Relaxed structures from a DFT study of interstitial F in CdTe (F-43m)

They can include metastable forms and reference structures, such as a clean host or a free molecule. Learned potentials proposed many of the starting structures, and made any amorphous part.

A periodic cell (Cd64FTe64, charge +1), relaxed in r2SCAN+rVV10:
129
Lattice="-13.0339 0 13.0339 0 13.0339 13.0339 -13.0339 13.0339 0" pbc="T T T"
Cd -9.859 9.688 0.226
Cd -6.437 3.213 3.223
Cd -9.684 6.359 3.333
Cd -6.529 9.794 3.289
Cd -9.768 13.035 3.317
Te -14.602 14.617 4.809
Te -4.856 4.874 4.856
Te -8.131 8.11 4.893
Te -11.399 11.373 4.883
Cd -19.358 13.03 6.326
Cd -3.223 3.214 6.437
Cd -13.003 6.53 6.472
Cd -6.509 6.463 6.507
Cd -16.273 9.771 6.504
Cd -9.749 9.754 6.517
Cd -3.291 9.794 6.528
Cd -13 13.03 6.513
Te -8.136 4.828 8.134
Te -11.389 8.131 8.132
Te -4.895 8.11 8.13
Te -14.639 11.398 8.122
Te -8.137 11.405 8.137
Te -17.885 14.654 8.101
Te -11.387 14.671 8.13
Te -14.632 17.882 8.075
Cd -9.464 0.155 9.462
Cd -13.017 3.352 9.738
Cd -3.336 6.358 9.683
Cd -9.736 6.503 9.734
Cd -6.517 9.754 9.749
Cd -16.265 13.034 9.742
Cd -16.273 6.553 9.753
Cd -19.547 9.801 9.787
Cd -13.007 9.777 9.758
Cd -9.761 13.041 9.762
Cd -3.318 13.034 9.768
Cd -19.553 16.223 9.766
Cd -13.031 16.286 9.757
Cd -9.804 19.594 9.801
Cd -0.228 9.689 9.859
Te -11.395 4.929 11.395
Te -8.134 8.131 11.387
Te -14.657 8.174 11.392
Te -17.896 11.42 11.39
Te -11.387 11.41 11.386
Te -4.882 11.372 11.399
Te -21.196 14.639 11.444
Te -14.654 14.657 11.388
Te -8.129 14.671 11.387
Te -17.95 17.842 11.406
Te -11.389 17.894 11.39
Te -14.769 20.965 11.409
Cd -16.384 3.419 13.036
Cd -9.738 3.353 13.017
Cd -6.474 6.532 13.002
Cd -19.623 6.636 13.025
Cd -13.027 6.562 13.027
Cd -16.279 9.794 13.039
Cd -9.76 9.776 13.005
Cd -19.53 12.998 13.039
Cd -13.017 13.035 13.015
Cd -6.512 13.03 12.999
Cd -16.303 16.232 13.035
Cd -9.756 16.284 13.032
Cd -13.049 19.442 13.047
Cd -16.299 22.727 12.973
Cd -13.103 0.618 13.102
Te -14.345 24.315 14.343
Te -8.123 11.397 14.636
Te -4.809 14.618 14.6
Te -8.075 17.881 14.632
Te -14.664 4.944 14.662
Te -17.935 8.191 14.667
Te -11.393 8.173 14.656
Te -21.208 11.421 14.685
Te -14.662 11.435 14.66
Te -17.949 14.649 14.685
Te -11.388 14.655 14.652
Te -14.686 17.843 14.684
Te -21.137 17.969 14.662
Te -17.892 21.164 14.669
Te -24.35 14.848 14.798
Te -11.411 20.965 14.768
Cd -16.075 26.022 16.074
Cd -16.296 6.571 16.295
Cd -9.754 6.553 16.275
Cd -13.04 9.794 16.278
Cd -6.505 9.77 16.272
Cd -16.308 13.027 16.306
Cd -9.742 13.032 16.263
Cd -13.037 16.23 16.3
Cd -19.556 16.308 16.302
Cd -16.289 19.501 16.289
Cd -12.973 22.729 16.298
Cd -13.038 3.419 16.383
Te -17.735 24.422 17.735
Te -14.668 8.191 17.935
Te -11.392 11.42 17.896
Te -14.687 14.649 17.948
Te -21.199 14.715 17.948
Te -8.101 14.652 17.885
Te -11.407 17.842 17.946
Te -17.939 17.93 17.939
Te -21.172 21.208 17.924
Te -14.669 21.165 17.891
Te -17.952 11.438 17.951
Te -24.421 18.049 17.988
Cd -9.787 9.803 19.546
Cd -13.042 12.999 19.529
Cd -9.767 16.223 19.549
Cd -13.026 6.637 19.624
Cd -19.572 13.088 19.572
Cd -16.303 16.308 19.557
Cd -22.82 16.355 19.572
Cd -19.554 19.578 19.555
Te -21.003 24.43 21.003
Te -14.661 17.968 21.137
Te -14.686 11.421 21.207
Te -11.445 14.639 21.193
Te -17.948 14.715 21.199
Te -21.199 17.986 21.2
Te -17.922 21.208 21.173
Te -24.456 21.31 21.28
Cd -19.571 16.355 22.821
F -23.545 24.488 23.544
Te -14.799 14.848 24.348
Te -17.987 18.049 24.42
Te -21.281 21.307 24.454
Te -25.016 24.276 25.016

A periodic cell (Cd64FTe64, atomic moments summing to 0.6 μB), relaxed in r2SCAN+rVV10:
129
Lattice="-13.0339 0 13.0339 0 13.0339 13.0339 -13.0339 13.0339 0" pbc="T T T"
Cd -3.182 0.037 3.177
Cd -6.498 3.304 3.217
Cd -13.018 9.753 3.267
Cd -6.538 9.782 3.278
Cd -9.774 13.039 3.277
Te -4.875 4.908 4.87
Te -8.15 8.126 4.903
Te -11.408 11.406 4.891
Te -14.646 14.69 4.864
Cd -6.286 0.102 6.282
Cd -3.223 3.304 6.493
Cd -6.528 6.484 6.523
Cd -16.277 9.766 6.516
Cd -9.775 9.774 6.517
Cd -3.286 9.78 6.527
Cd -13.026 13.062 6.503
Cd -6.535 13.062 6.529
Te -8.155 4.846 8.148
Te -11.405 8.142 8.14
Te -4.908 8.127 8.145
Te -14.65 11.419 8.123
Te -8.149 11.409 8.146
Te -17.878 14.705 8.114
Te -11.399 14.685 8.135
Te -14.63 17.955 8.117
Cd -9.494 0.007 9.489
Cd -16.27 6.528 9.749
Cd -16.279 13.05 9.746
Cd -13.01 3.269 9.775
Cd -9.762 6.515 9.754
Cd -3.301 6.455 9.752
Cd -13.025 9.793 9.761
Cd -6.521 9.774 9.772
Cd -3.283 13.037 9.767
Cd -9.768 13.059 9.764
Cd -19.585 16.225 9.777
Cd -13.026 16.32 9.762
Cd -13.094 22.798 9.841
Te -11.402 4.908 11.398
Te -8.146 8.141 11.399
Te -14.658 8.165 11.391
Te -17.907 11.422 11.377
Te -11.395 11.422 11.389
Te -4.895 11.407 11.405
Te -21.217 14.599 11.412
Te -14.652 14.676 11.381
Te -8.14 14.685 11.395
Te -17.952 17.865 11.39
Te -11.393 17.946 11.388
Te -14.721 21.1 11.407
Cd -9.781 3.268 13.007
Cd -16.342 3.356 13.028
Cd -13.032 6.546 13.028
Cd -6.511 6.499 13.011
Cd -19.586 6.619 12.996
Cd -16.288 9.799 13.023
Cd -9.766 9.792 13.019
Cd -3.272 9.752 13.014
Cd -19.55 12.991 13.038
Cd -13.023 13.055 13.017
Cd -6.508 13.061 13.021
Cd -16.306 16.261 13.029
Cd -9.768 16.321 13.022
Cd -13.053 19.518 13.047
Cd -9.849 22.796 13.085
Cd -13.169 0.27 13.158
Te -8.128 11.418 14.645
Te -11.386 14.676 14.647
Te -4.87 14.689 14.641
Te -21.175 17.91 14.645
Te -8.121 17.956 14.624
Te -14.626 24.409 14.622
Te -14.667 4.926 14.662
Te -17.928 8.185 14.661
Te -11.395 8.165 14.653
Te -21.207 11.399 14.675
Te -14.656 11.428 14.65
Te -17.942 14.645 14.664
Te -24.421 14.75 14.733
Te -14.677 17.878 14.671
Te -11.413 21.1 14.716
Te -17.925 21.159 14.652
Cd -13.032 3.356 16.337
Cd -9.754 6.53 16.267
Cd -16.294 6.562 16.287
Cd -13.028 9.8 16.283
Cd -6.523 9.766 16.273
Cd -16.306 13.024 16.296
Cd -9.751 13.051 16.274
Cd -19.553 16.29 16.293
Cd -13.036 16.259 16.3
Cd -16.295 19.53 16.284
Cd -9.758 19.489 16.33
Te -17.795 24.406 17.788
Te -14.665 8.183 17.92
Te -17.946 11.417 17.938
Te -11.381 11.422 17.902
Te -14.672 14.642 17.934
Te -21.197 14.69 17.934
Te -8.117 14.705 17.873
Te -17.927 17.918 17.924
Te -11.397 17.865 17.945
Te -24.428 17.997 17.949
Te -21.185 21.194 17.911
Te -14.661 21.159 17.915
Cd -13.044 12.992 19.544
Cd -13.018 19.538 19.535
Cd -19.543 19.577 19.538
Cd -13.001 6.619 19.581
Cd -9.733 9.844 19.574
Cd -9.784 16.224 19.577
Cd -22.811 16.339 19.559
Cd -16.296 16.289 19.55
Te -20.896 24.491 20.894
Te -14.682 11.398 21.197
Te -11.416 14.598 21.212
Te -17.941 14.689 21.191
Te -14.646 17.912 21.168
Te -21.188 17.972 21.185
Te -17.912 21.192 21.178
Te -24.427 21.287 21.208
Cd -19.563 16.339 22.808
Cd -22.814 19.62 22.809
Cd -19.575 22.875 22.761
F -23.076 24.023 23.049
Te -14.74 14.753 24.412
Te -17.954 17.997 24.424
Te -21.212 21.288 24.421
Te -24.759 24.373 24.752

A periodic cell (Cd27FTe27, charge -1), relaxed in r2SCAN+rVV10 with forces of up to 0.16 eV/Å left:
55
Lattice="9.7754 0 -9.7754 0 9.7754 -9.7754 9.7754 9.7754 0" pbc="T T T"
Cd 12.952 12.974 -19.454
Cd 16.29 16.314 -19.493
Te 14.619 14.67 -17.917
Te 17.918 17.941 -17.887
Te 11.445 11.285 -17.773
Cd 16.306 13.12 -16.292
Cd 9.745 6.545 -16.243
Te 11.35 14.648 -14.661
Te 11.36 8.085 -14.58
Te 8.162 11.401 -14.644
Te 14.638 11.586 -14.646
Te 17.925 14.666 -14.602
Te 14.639 17.924 -14.634
Cd 6.485 6.526 -12.992
Cd 13.014 6.462 -12.963
Cd 9.766 9.763 -13.009
Cd 6.544 13.026 -13.005
Cd 12.991 13.108 -12.984
Cd 9.791 16.285 -12.98
Cd 19.467 12.971 -12.932
Te 17.765 11.279 -11.46
Te 8.151 8.121 -11.373
Te 4.859 11.435 -11.385
Te 11.4 11.391 -11.38
Te 8.138 14.661 -11.359
Te 11.36 17.955 -11.362
Te 11.339 4.827 -11.327
Te 14.616 8.094 -11.324
Te 14.659 14.652 -11.346
Cd 6.533 9.816 -9.808
Cd 12.979 16.287 -9.785
Cd 9.736 0.117 -9.746
Cd 6.606 3.265 -9.746
Cd 9.684 6.443 -9.675
Cd 13.031 9.775 -9.733
Cd 9.783 13.028 -9.749
Te 4.854 8.171 -8.28
Te 11.377 8.123 -8.146
Te 8.13 11.41 -8.121
Te 14.66 11.413 -8.134
Te 11.378 14.668 -8.109
Te 7.993 4.957 -7.997
Cd 9.742 3.271 -6.598
Cd 6.5 0.027 -6.482
Cd 3.252 3.264 -6.502
Cd 13 6.526 -6.479
Cd 9.815 9.813 -6.516
Cd 6.248 6.815 -6.262
Cd 3.447 9.613 -6.29
F 4.945 8.323 -4.966
Te 8.274 8.156 -4.863
Te 4.858 4.822 -4.822
Te 11.389 11.433 -4.848
Cd 6.28 9.601 -3.468
Cd 3.235 0.016 -3.223

A periodic cell (Cd64FTe64, charge +1), relaxed in r2SCAN+rVV10:
129
Lattice="-13.0339 0 13.0339 0 13.0339 13.0339 -13.0339 13.0339 0" pbc="T T T"
Cd -9.788 9.791 0.041
Cd -13.016 13.035 0.063
Cd -13.01 9.752 3.267
Cd -6.538 9.784 3.279
Cd -16.249 13.03 3.262
Te -4.842 4.847 4.828
Te -8.145 8.108 4.883
Te -11.391 11.399 4.883
Te -14.635 14.664 4.885
Cd -6.571 6.371 6.432
Cd -12.99 6.504 6.491
Cd -16.262 9.776 6.512
Cd -9.773 9.754 6.495
Cd -13.01 13.034 6.515
Cd -6.562 13.032 6.513
Cd -16.282 16.279 6.512
Cd -0.018 6.564 6.551
Cd -3.466 9.712 6.611
Te -4.972 7.942 8.148
Te -11.383 8.13 8.138
Te -14.638 11.402 8.139
Te -8.135 11.371 8.138
Te -17.902 14.64 8.136
Te -11.38 14.664 8.14
Te -14.641 17.896 8.14
Te -8.152 4.813 8.154
Cd -6.508 9.704 9.71
Cd -12.987 3.354 9.767
Cd -9.719 6.534 9.751
Cd -16.287 6.566 9.774
Cd -19.548 9.795 9.793
Cd -13.01 9.774 9.758
Cd -16.276 13.018 9.77
Cd -9.754 13.03 9.751
Cd -19.552 16.221 9.783
Cd -13.015 16.279 9.78
Cd -16.298 19.454 9.795
Cd -13.102 22.704 10.022
Te -4.562 11.291 11.09
Te -11.356 4.939 11.411
Te -8.106 8.142 11.41
Te -14.649 8.172 11.405
Te -17.923 11.425 11.416
Te -11.371 11.397 11.384
Te -21.208 14.639 11.43
Te -14.646 14.644 11.399
Te -8.061 14.622 11.359
Te -17.933 17.842 11.425
Te -11.33 17.877 11.382
Te -14.655 20.954 11.529
Cd -6.286 12.999 12.827
Cd -9.777 3.276 13.046
Cd -19.552 6.57 13.045
Cd -13.008 6.56 13.025
Cd -16.296 9.791 13.03
Cd -9.748 9.783 13.019
Cd -12.995 13.029 13.009
Cd -16.294 16.226 13.047
Cd -9.694 16.251 13.015
Cd -19.535 19.514 13.028
Cd -16.222 22.738 13.038
Cd -16.28 3.426 13.133
Cd -19.57 13.023 13.056
Cd -12.931 19.389 13.126
Te -7.952 11.4 14.489
Te -14.648 11.42 14.642
Te -11.355 14.646 14.637
Te -4.817 14.626 14.598
Te -8.109 17.907 14.647
Te -17.915 21.172 14.64
Te -14.634 5.021 14.743
Te -17.918 8.183 14.687
Te -11.388 8.188 14.667
Te -21.205 11.422 14.703
Te -17.944 14.643 14.696
Te -24.448 14.71 14.694
Te -14.658 17.835 14.7
Te -21.186 17.933 14.679
Te -11.383 21.142 14.684
Te -14.646 24.406 14.666
Cd -9.58 13.03 16.11
Cd -6.475 16.251 16.229
Cd -13.037 3.318 16.32
Cd -9.774 6.552 16.294
Cd -13.034 9.817 16.289
Cd -16.297 13 16.277
Cd -22.822 13.081 16.32
Cd -13.022 16.213 16.307
Cd -19.559 16.309 16.305
Cd -9.765 19.496 16.299
Cd -16.256 19.568 16.256
Cd -19.526 22.812 16.286
Cd -16.267 6.654 16.388
Te -11.224 11.404 17.757
Te -21.197 14.707 17.949
Te -8.105 14.65 17.884
Te -11.391 17.858 17.921
Te -24.448 17.988 17.946
Te -17.918 17.969 17.89
Te -21.176 21.215 17.92
Te -14.642 21.163 17.922
Te -17.887 24.429 17.905
Te -14.66 8.294 18.036
Te -17.937 11.416 17.951
Te -14.702 14.629 17.951
Cd -12.714 13.202 19.249
Cd -16.274 16.388 19.521
Cd -19.529 19.594 19.539
Cd -19.52 26.06 19.523
Cd -9.77 9.805 19.566
Cd -9.762 16.231 19.551
Cd -22.824 16.351 19.568
F -13.702 11.456 20.345
Te -18.043 14.838 21.094
Te -11.406 14.644 21.224
Te -21.233 18.041 21.173
Te -14.652 17.96 21.182
Te -17.916 21.213 21.182
Te -24.528 21.307 21.206
Te -21.155 24.45 21.173
Te -15.213 11.235 21.776
Cd -19.626 16.445 22.819
Cd -22.876 19.666 22.807
Cd -22.794 26.027 22.819
Cd -16.333 13.65 22.871
Te -17.916 17.978 24.449
Te -21.195 21.22 24.456
Te -24.46 24.448 24.47
Te -14.558 14.848 24.582

A periodic cell (Cd64FTe64, charge +1), relaxed in r2SCAN+rVV10:
129
Lattice="-13.0339 0 13.0339 0 13.0339 13.0339 -13.0339 13.0339 0" pbc="T T T"
Cd -9.794 9.779 0.02
Cd -13.052 13.031 0.022
Cd -6.538 3.336 3.273
Cd -3.278 6.54 3.267
Cd -13.03 9.754 3.279
Cd -6.543 9.773 3.262
Cd -16.252 13.025 3.257
Cd -9.79 13.033 3.262
Te -4.886 4.912 4.916
Te -8.162 8.13 4.889
Te -11.411 11.401 4.889
Te -14.644 14.701 4.86
Cd -6.54 6.526 6.537
Cd -16.268 9.787 6.497
Cd -9.8 9.75 6.506
Cd -3.27 9.764 6.508
Cd -6.552 13.023 6.515
Cd -13.015 13.081 6.485
Cd -16.28 16.295 6.515
Te -8.147 4.804 8.099
Te -11.429 8.116 8.127
Te -14.639 11.428 8.104
Te -8.159 11.366 8.143
Te -17.903 14.634 8.121
Te -11.387 14.699 8.12
Te -14.648 17.926 8.135
Te -4.882 8.131 8.157
Cd -9.878 6.357 9.671
Cd -13.035 9.79 9.733
Cd -9.79 13.017 9.719
Cd -16.291 6.567 9.765
Cd -6.575 9.698 9.759
Cd -19.542 9.788 9.791
Cd -0.022 9.776 9.797
Cd -16.279 13.015 9.758
Cd -19.554 16.23 9.759
Cd -13.028 16.295 9.768
Cd -16.305 19.513 9.778
Cd -9.797 19.59 9.797
Cd -3.473 12.977 9.968
Te -8.145 7.918 11.27
Te -8.246 14.816 11.278
Te -11.477 4.844 11.417
Te -14.652 8.185 11.391
Te -17.919 11.424 11.407
Te -11.392 11.407 11.376
Te -21.198 14.64 11.401
Te -14.64 14.633 11.384
Te -17.913 17.848 11.383
Te -11.449 17.964 11.406
Te -14.704 21.174 11.404
Te -5.17 11.291 11.677
Cd -9.73 9.637 12.766
Cd -9.792 3.247 13.019
Cd -16.221 3.385 13.025
Cd -19.549 6.558 13.033
Cd -12.976 6.618 13.029
Cd -16.3 9.787 13.023
Cd -19.573 13.024 13.039
Cd -13.055 12.985 13.025
Cd -6.469 13.563 12.954
Cd -16.296 16.225 13.021
Cd -9.814 16.372 13.046
Cd -19.54 19.463 13.016
Cd -13.089 19.567 13.06
Cd -16.294 22.748 13.097
Te -7.66 11.2 14.117
Te -11.316 8.252 14.634
Te -11.415 14.646 14.621
Te -14.607 4.986 14.669
Te -17.924 8.169 14.669
Te -21.197 11.402 14.674
Te -14.69 11.411 14.672
Te -17.94 14.643 14.671
Te -24.448 14.66 14.666
Te -4.785 14.804 14.733
Te -21.196 17.897 14.662
Te -14.664 17.85 14.655
Te -8.156 17.96 14.663
Te -17.84 20.996 14.659
Te -11.421 21.167 14.67
Te -14.664 24.407 14.673
F -9.183 11.483 15.48
Cd -19.357 22.73 16.223
Cd -13.007 3.302 16.278
Cd -9.746 6.561 16.257
Cd -13.04 9.789 16.26
Cd -16.326 13.022 16.314
Cd -13.052 16.236 16.295
Cd -19.561 16.281 16.296
Cd -9.815 19.543 16.316
Cd -16.244 19.418 16.365
Cd -10.138 13.236 16.634
Te -21.181 21.311 17.832
Te -14.656 8.166 17.913
Te -17.948 11.391 17.936
Te -8.105 14.622 17.898
Te -21.197 14.661 17.929
Te -11.418 17.866 17.923
Te -24.417 17.978 17.899
Te -14.664 21.148 17.924
Te -17.908 24.444 17.892
Te -14.708 14.651 17.957
Te -17.967 17.891 17.98
Te -11.588 11.382 18.086
Cd -13.027 6.541 19.547
Cd -9.786 16.215 19.531
Cd -22.802 16.34 19.528
Cd -13.049 19.504 19.542
Cd -19.572 19.675 19.485
Cd -9.777 9.807 19.566
Cd -16.344 16.255 19.608
Cd -19.547 26.02 19.569
Cd -13.23 13.024 19.716
Te -21.202 18.038 21.122
Te -17.983 14.617 21.245
Te -11.448 14.642 21.194
Te -14.699 17.909 21.192
Te -24.452 21.212 21.185
Te -17.918 21.222 21.164
Te -21.191 24.443 21.207
Te -14.841 11.383 21.343
Cd -19.558 16.431 22.726
Cd -9.816 13.023 22.825
Cd -13.112 16.247 22.818
Te -17.92 17.969 24.43
Te -21.188 21.208 24.449
Te -14.74 14.616 24.476
Te -24.465 24.431 24.461

A periodic cell (Cd64FTe64, charge +1), relaxed in r2SCAN+rVV10:
129
Lattice="-13.0339 0 13.0339 0 13.0339 13.0339 -13.0339 13.0339 0" pbc="T T T"
Cd -3.316 6.496 3.209
Cd -0.005 3.252 3.252
Cd -9.71 6.534 3.3
Cd -13.006 9.778 3.281
Te -4.887 4.852 4.894
Te -8.072 8.155 4.942
Te -11.362 11.39 4.905
Te -14.645 14.638 4.888
Cd -6.643 6.319 6.515
Cd -16.299 9.783 6.516
Cd -9.768 9.761 6.549
Cd -13.01 13.018 6.521
Cd -16.294 16.242 6.506
F -4.747 9.189 7.291
Te -11.435 8.153 8.144
Te -14.671 11.414 8.139
Te -11.335 14.614 8.127
Te -17.948 14.658 8.137
Te -14.559 17.836 8.086
Te -8.308 4.799 8.169
Te -8.062 11.344 8.15
Te -5.164 7.701 8.611
Cd -6.582 3.216 9.735
Cd -9.89 6.493 9.796
Cd -13.057 9.793 9.781
Cd -16.296 13.048 9.76
Cd -9.716 12.988 9.759
Cd -3.3 13.044 9.764
Cd -12.931 16.241 9.777
Cd -6.525 16.304 9.782
Cd -15.901 19.502 9.83
Cd -6.687 9.764 10.025
Te -18.046 18.133 11.197
Te -11.483 4.865 11.439
Te -14.683 8.154 11.4
Te -17.935 11.423 11.381
Te -11.433 11.443 11.385
Te -4.877 11.374 11.423
Te -8.127 14.64 11.399
Te -21.218 14.672 11.402
Te -14.697 14.726 11.364
Te -11.359 17.915 11.404
Te -8.345 8.113 11.529
Te -14.548 21.238 11.488
Cd -16.338 16.494 12.851
Cd -13.037 0.011 13.039
Cd -9.811 3.268 13.042
Cd -22.778 9.791 13.037
Cd -16.305 9.804 13.007
Cd -6.522 13.017 13.043
Cd -19.555 13.059 13.008
Cd -13.06 13.094 12.998
Cd -9.739 16.279 13.039
Cd -3.278 16.277 13.026
Cd -6.529 19.543 13.016
Cd -13.082 6.537 13.057
Cd -6.582 6.568 13.087
Cd -9.915 9.835 13.123
Cd -12.923 19.548 13.086
Cd -16.286 22.819 13.09
Te -17.956 14.837 14.5
Te -17.927 8.151 14.632
Te -14.691 11.452 14.629
Te -11.417 14.678 14.644
Te -14.69 17.963 14.611
Te -14.688 4.862 14.669
Te -11.495 8.159 14.715
Te -21.156 11.423 14.659
Te -8.175 11.407 14.668
Te -24.434 14.647 14.678
Te -4.892 14.642 14.664
Te -21.22 17.932 14.667
Te -8.13 17.919 14.674
Te -17.945 21.191 14.672
Te -11.332 21.201 14.709
Te -14.64 24.437 14.687
Cd -16.3 13.243 16.105
Cd -13.049 16.33 16.243
Cd -9.809 6.555 16.287
Cd -19.529 9.775 16.269
Cd -13.124 9.817 16.305
Cd -6.544 9.798 16.304
Cd -22.788 13.035 16.3
Cd -9.821 13.039 16.282
Cd -3.263 13.031 16.296
Cd -19.562 16.322 16.277
Cd -6.529 16.264 16.287
Cd -16.293 19.573 16.289
Te -17.933 11.587 17.736
Te -14.696 8.088 17.91
Te -11.455 11.413 17.918
Te -8.178 14.649 17.911
Te -21.152 14.657 17.912
Te -14.676 14.701 17.884
Te -24.422 17.9 17.902
Te -17.931 17.941 17.901
Te -11.425 17.946 17.887
Te -21.201 21.188 17.916
Te -14.667 21.191 17.917
Te -17.928 24.44 17.922
Cd -16.044 10.164 19.162
Cd -9.79 9.803 19.524
Cd -6.542 13.03 19.533
Cd -13.075 13.064 19.533
Cd -9.879 16.234 19.493
Cd -22.78 16.287 19.536
Cd -16.296 16.328 19.526
Cd -26 19.558 19.527
Cd -19.557 19.571 19.536
Cd -13.053 19.554 19.541
Cd -19.52 13.052 19.564
Te -14.652 11.412 21.211
Te -17.913 14.688 21.173
Te -11.462 14.651 21.185
Te -21.167 17.92 21.164
Te -14.678 17.931 21.177
Te -24.411 21.177 21.169
Te -17.931 21.185 21.171
Te -21.2 24.442 21.168
Cd -9.795 13.043 22.783
Cd -13.086 16.285 22.811
Cd -22.778 19.553 22.799
Cd -16.308 19.564 22.803
Cd -25.987 22.825 22.798
Cd -19.558 22.822 22.79
Te -14.69 14.631 24.441
Te -17.921 17.92 24.437
Te -21.174 21.188 24.43
Te -24.42 24.455 24.454

A periodic cell (Cd27FTe27, charge +1), relaxed in HSE06 with forces of up to 0.14 eV/Å left:
55
Lattice="9.7754 0 -9.7754 0 9.7754 -9.7754 9.7754 9.7754 0" pbc="T T T"
Te 18.273 17.755 -18.275
Te 14.699 14.642 -17.914
Te 11.509 11.556 -17.796
Cd 16.569 19.461 -16.565
Te 14.901 17.869 -14.904
Te 8.21 11.317 -14.758
Te 11.431 8.082 -14.687
Te 17.917 14.643 -14.698
Te 14.646 11.416 -14.641
Te 11.414 14.772 -14.553
Cd 9.812 9.735 -13.066
Cd 6.492 12.864 -13.123
Cd 6.54 6.513 -13.037
Cd 13.016 13.04 -13.004
F 12.316 17.963 -12.316
Te 17.802 11.558 -11.51
Te 11.43 4.874 -11.428
Te 8.179 8.11 -11.43
Te 14.691 8.082 -11.432
Te 4.882 11.312 -11.398
Te 11.427 11.337 -11.425
Te 8.067 14.426 -11.405
Te 14.554 14.781 -11.411
Te 10.844 17.73 -10.849
Cd 6.418 3.392 -9.804
Cd 9.79 6.494 -9.786
Cd 6.531 9.692 -9.791
Cd 13.071 9.732 -9.811
Cd 9.766 12.901 -9.767
Cd 6.521 16.193 -9.847
Cd 9.723 0.601 -9.72
Cd 3.179 6.412 -9.552
Te 8.155 4.875 -8.157
Te 11.432 8.108 -8.179
Te 14.761 11.315 -8.213
Te 4.872 8.113 -8.124
Te 8.121 11.3 -8.126
Te 11.402 14.424 -8.068
Cd 6.52 6.48 -6.52
Cd 13.037 6.509 -6.536
Cd 9.789 9.693 -6.535
Cd 3.283 9.75 -6.48
Cd 13.127 12.861 -6.495
Cd 6.531 12.984 -6.525
Cd 9.852 16.195 -6.52
Cd 9.802 3.391 -6.416
Te 4.91 4.796 -4.913
Te 8.124 8.112 -4.876
Te 11.396 11.311 -4.888
Cd 3.612 0.094 -3.614
Cd 0.051 3.301 -3.314
Cd 3.303 6.47 -3.298
Cd 6.492 9.751 -3.278
Cd 9.557 6.409 -3.186
Cd 3.316 3.3 -0.044

A periodic cell (Cd27FTe27, net moment 1 μB), relaxed in HSE06 with forces of up to 0.20 eV/Å left:
55
Lattice="9.7754 0 -9.7754 0 9.7754 -9.7754 9.7754 9.7754 0" pbc="T T T"
Te 18.034 17.824 -18.034
Te 14.666 14.609 -17.922
Te 11.428 11.458 -17.846
Cd 13.079 16.314 -16.283
Te 14.925 17.919 -14.925
Te 11.408 8.104 -14.668
Te 8.191 11.405 -14.695
Te 17.931 14.608 -14.661
Te 14.647 11.391 -14.648
Te 11.427 14.742 -14.616
Cd 16.293 16.316 -13.079
Cd 9.791 9.771 -13.05
Cd 6.481 12.932 -13.04
Cd 13.031 13.058 -13.029
Cd 9.698 16.244 -12.96
F 12.806 17.513 -12.828
Te 11.416 4.864 -11.407
Te 8.163 8.12 -11.427
Te 14.671 8.105 -11.408
Te 4.858 11.306 -11.391
Te 11.417 11.381 -11.416
Te 17.848 11.463 -11.432
Te 8.094 14.53 -11.396
Te 14.612 14.748 -11.433
Te 11.098 17.802 -11.103
Cd 9.782 6.515 -9.778
Cd 6.511 9.696 -9.77
Cd 13.055 9.771 -9.787
Cd 3.261 13.017 -9.788
Cd 9.755 12.959 -9.755
Cd 16.225 13.143 -9.82
Cd 6.505 16.226 -9.797
Cd 9.687 0.253 -9.689
Cd 12.957 16.247 -9.697
Te 8.149 4.879 -8.154
Te 11.43 8.119 -8.162
Te 14.699 11.405 -8.193
Te 4.864 8.091 -8.124
Te 8.129 11.314 -8.13
Te 11.396 14.53 -8.096
Cd 6.721 0.048 -6.716
Cd 9.815 3.365 -6.452
Cd 6.506 6.473 -6.506
Cd 9.773 9.695 -6.512
Cd 3.265 9.753 -6.501
Cd 13.044 12.932 -6.481
Cd 6.526 12.994 -6.516
Cd 9.802 16.227 -6.503
Te 4.88 4.816 -4.881
Te 8.123 8.091 -4.867
Te 11.392 11.305 -4.862
Cd 3.543 0.019 -3.541
Cd 0.029 3.244 -3.253
Cd 3.274 6.493 -3.269
Cd 6.507 9.754 -3.264

A periodic cell (Cd27FTe27, charge -1), relaxed in HSE06:
55
Lattice="9.7754 0 -9.7754 0 9.7754 -9.7754 9.7754 9.7754 0" pbc="T T T"
Te 14.67 14.652 -18.03
Te 11.402 11.4 -17.925
Te 17.923 17.916 -17.923
Cd 16.12 13.214 -16.114
Cd 13.234 16.1 -16.094
Te 14.662 11.304 -14.66
Te 11.291 14.658 -14.662
F 14.661 14.685 -14.658
Te 18.03 14.657 -14.667
Te 14.662 18.042 -14.668
Te 11.394 8.156 -14.643
Te 8.166 11.383 -14.639
Cd 13.217 13.231 -13.214
Cd 16.09 16.105 -13.23
Cd 6.522 13.035 -13.03
Cd 9.767 9.767 -12.926
Te 8.054 8.044 -11.498
Te 11.468 11.457 -11.472
Te 11.393 4.907 -11.391
Te 14.644 8.155 -11.392
Te 4.913 11.383 -11.385
Te 17.925 11.4 -11.405
Te 8.164 14.633 -11.387
Te 11.406 17.917 -11.408
Te 14.658 14.658 -11.289
Cd 9.775 6.636 -9.777
Cd 6.626 9.766 -9.785
Cd 12.926 9.768 -9.769
Cd 9.776 12.931 -9.775
Cd 6.535 3.248 -9.735
Cd 3.241 6.54 -9.729
Te 8.159 4.907 -8.161
Te 4.907 8.159 -8.156
Te 14.637 11.382 -8.171
Te 11.384 14.633 -8.166
Te 11.492 8.049 -8.061
Te 8.082 11.455 -8.082
Cd 9.786 9.766 -6.623
Cd 6.536 0.055 -6.536
Cd 9.735 3.248 -6.532
Cd 0.044 6.537 -6.532
Cd 6.516 6.522 -6.516
Cd 3.244 9.751 -6.529
Cd 13.031 13.033 -6.523
Te 4.887 4.873 -4.891
Te 8.155 8.157 -4.908
Te 11.382 11.384 -4.915
Cd 3.263 6.522 -3.259
Cd 3.243 0.057 -3.244
Cd 0.043 3.252 -3.244
Cd 9.733 6.539 -3.241
Cd 6.532 9.748 -3.241
Cd 0.003 0.001 -0.002
Cd 3.246 3.249 -0.039
Cd 6.535 6.535 -0.039
